DFT (PBEsol) predicts that ordered GaP0.8Sb0.2 (space group I-4m2) has a formation energy per atom of -0.31 eV/atom. rigid-ion Morse (force field) gives Ca3CoTiO6 (space group R-3c) a cell volume per atom of 12.2 Å3/atom. Experiment gives InP (F-43m) an ionisation energy of 5.7 eV (photoemission threshold). DFT (PBE) gives a wurtzite InP(10-10) slab (space group P63mc) (14.6 Å film) a valence band maximum below the vacuum level of 5.15 eV. PBE+D3(BJ) gives MgZnSe2 (space group P63mc) (remark: doubtful: it includes the strain energy of another functional's geometry) a formation energy per atom of -0.89 eV/atom. DFT (PBEsol) predicts that a neutral vacant O site in ordered Cd0.5Zn0.5O (space group P-4m2) (under -2.4% of biaxial strain in the (001) plane (on the ordered crystal's own axes), 32-atom cell) has a mean outward relaxation of the nearest neighbours around the defect of -0.120 Å and a displacement d_max of the most displaced host atom of 0.343 Å. rev-vdW-DF2 gives LiSc2Ga2 (space group P4/mbm) a DOS within ~0.4 eV of EF of 0.756 states/eV per atom. PBE+D3(BJ) gives a two-dimensional (2D) nanosheet of 3R-NbS2 (space group R3m) (4 layers) a cleaving energy of 0.58 J m⁻². In experiments on HfO2 (P21/c), the volume is 11.53 Å³/atom (diffraction). DFT (r2SCAN) gives tetragonal HfO2 a cell volume per atom of 11.1 Å3/atom. DFT (PBE) predicts that the (11-20) surface of Ga4AlAs5 (space group R3m) (6.1 Å film) has a valence band maximum below the vacuum level of 5.07 eV. optB88-vdW predicts that a Sn4Ge3(001) slab (space group C2/m) (6.1 Å film) has a DOS within ~0.2 eV of EF of 0.369 states/eV per atom. HSEsol predicts that ordered Hf0.25Zr0.75O2 (space group Pmm2) has a theoretical largest energy gap near the Fermi level of 5.786 eV and a theoretical occupied-unoccupied gap of 5.786 eV. When WMoS2Se2 (alloy, P63/mmc) is measured, the optical gap is 1.74 eV (nanostructure, UV-Vis absorbance). PBE0 gives a neutral O interstitial defect in WMoS2Se2 (space group P3m1) (36-atom cell) a theoretical largest energy gap near the Fermi level of 1.115 eV and a theoretical occupied-unoccupied gap of 1.115 eV. rev-vdW-DF2 gives Te substituting for Se in PbSe (space group Cmcm) (1 in 12) a lattice constant a of 4.303 Å, a lattice parameter b of 12.06 Å, a cell parameter along the c axis of 4.493 Å, a mean dopant-site bond length (CN = 5) of 3.185 Å and a relative change in mean atomic volume of 1.530 %. PBEsol+D3(BJ) predicts that a sheet of Sb2Te3 (space group R-3m) (1 layer) has a valence band maximum below the vacuum level of 4.80 eV. DFT (PBE) predicts that an ordered CdSe0.5Te0.5(11-20) slab (space group P3m1) (4.4 Å film) has a valence band maximum below the vacuum level of 5.67 eV. vdW-DF predicts that a SnGe2SeTe2(010) slab (space group P3m1) (8.5 Å film) (remark: doubtful: it includes the strain energy of another functional's geometry) has a γ_surf of 0.23 J m⁻².